First-principles data

Sr2Ca2Sb2S (I4/mmm) by PBEsol (remark: without LO-TO splitting) → highest-frequency Γ mode without LO–TO splitting 417 cm^-1
Cd3Be5S4Se4 (P3m1, #156), external pressure of 4 GPa by HSE06 → volumetric change -5.221 %
Zr2In (Cmcm, #63) by MACE-MPA-0 (machine-learned potential) → GH 37.31 GPa, Young's modulus E in the Hill approximation 98.80 GPa, Poisson's ratio (Hill) 0.324, longitudinal wave velocity of the polycrystalline aggregate 4.415 km s⁻¹, S-wave velocity of the polycrystalline material 2.253 km s⁻¹, elastic Debye temperature θD 266.7 K
ScTaNb (P3m1, #156) by RPA@r²SCAN (remark: doubtful: it includes the strain energy of another functional's geometry) → E_form 0.17 eV per atom
LaFeO3 (P4/mbm) by PBEsol (remark: doubtful) → volume per atom 11.1 Å³/atom [measured: LaFeO3 (Pnma): volume 12.14 Å³/atom (275 K, diffraction)]
Mn3Pd4 (C2/m, #12) by LDA (remark: not the ground state; doubtful: it includes the strain energy of another functional's geometry) → E_form 0.23 eV per atom
Hg2PoTe (P4/mmm, #123), uniaxial strain ε = +1% along [110] by PET-MAD-S 1.6 (machine-learned potential) (remark: without LO-TO splitting) → highest-frequency Γ mode without LO–TO splitting 114 cm^-1
Cr2Ni3Ir3 (Fmmm, #69) by r²SCAN → magnetization M 0.35 μ_B/atom